According to r²SCAN+rVV10+SOC, WMoSe2Te2 (Pmm2) has a calculated maximum bandgap in the neighbourhood of the Fermi energy of 0.677 eV and a calculated E_gap (HOMO-LUMO) of 0.677 eV.
At the HSE06 level, Pb substituting for Ga (site 4 of 4) in In2Ga4P5Sb (Cm) (1 in 12) shows a calculated maximum bandgap in the neighbourhood of the Fermi energy of 0.497 eV and a calculated E_gap (HOMO-LUMO) of 0.000 eV.
At the HISS level, a neutral Sr-site vacancy (V_Sr) in Sr2FeAs2O6 (C2/m, monoclinic) (simulation box of 33 atoms) (remark: doubtful: the result may owe much to the strain of another method's geometry) shows a calculated maximum bandgap in the neighbourhood of the Fermi energy of 1.597 eV and a calculated E_gap (HOMO-LUMO) of 1.597 eV.
According to DD-RSH-CAM, a neutral B vacancy in HgB2C8N8 (P-3m1) (38-atom cell) (remark: doubtful) has a calculated maximum bandgap in the neighbourhood of the Fermi energy of 4.709 eV.
At the DD-RSH-CAM level, K2PdS2 (potassium palladium sulfide) (Cmc2_1, orthorhombic) shows a calculated maximum bandgap in the neighbourhood of the Fermi energy of 3.229 eV and a calculated E_gap (HOMO-LUMO) of 3.229 eV.
According to TM, cubic boron monoarsenide (F-43m, cubic) has a calculated maximum bandgap in the neighbourhood of the Fermi energy of 1.116 eV and a calculated E_gap (HOMO-LUMO) of 1.116 eV. As measured, BAs (F-43m) has a band gap of 1.82 eV (cubic (zinc blende), single crystal, 300 K, UV-visible absorption).
According to vdW-DF3-opt2, cubic perovskite barium metastannate has a calculated maximum bandgap in the neighbourhood of the Fermi energy of 0.560 eV and a calculated E_gap (HOMO-LUMO) of 0.560 eV. Experimentally, it has a band gap of 2.95 eV (cubic perovskite, single crystal, optical transmission).
At the HSE06 level, Zn substituting for Hg in AgHg2AlSe4 (I-42m) (1 in 8) shows a calculated maximum bandgap in the neighbourhood of the Fermi energy of 1.066 eV and a calculated E_gap (HOMO-LUMO) of 1.066 eV.
According to TPSSh, In4GaAlN6 (indium gallium aluminum nitride) (R3, rhombohedral) has a calculated maximum bandgap in the neighbourhood of the Fermi energy of 1.040 eV and a calculated E_gap (HOMO-LUMO) of 1.040 eV.
According to HSE06, Sc5InGaN7 (scandium indium gallium nitride) (R3m, rhombohedral) has a calculated maximum bandgap in the neighbourhood of the Fermi energy of 1.369 eV and a calculated E_gap (HOMO-LUMO) of 1.369 eV.
At the r²SCAN+D3(BJ)-ATM level, a neutral Cs-site vacancy (V_Cs) (9-fold site) in Cs3IrF6 (cesium iridium fluoride) (C2/m, monoclinic) (simulation box of 30 atoms) shows a calculated maximum bandgap in the neighbourhood of the Fermi energy of 2.893 eV and a calculated E_gap (HOMO-LUMO) of 0.000 eV.
At the DD-PBE0 level, P substituting for O (3-fold site) in Sr2InSbO6 (C2/m) (1 in 18) shows a calculated maximum bandgap in the neighbourhood of the Fermi energy of 2.285 eV, a calculated E_gap (HOMO-LUMO) of 2.285 eV, a total magnetic moment per cell of 1 μ_B and a maximum site-projected spin moment of 0.492 μ_B. In the lab, Sr2InSbO6 (P21/c) shows an optical gap of 4.0 eV (roughly, leaving aside a weak absorption at lower energies, at room temperature, by diffuse reflectance, on a powder).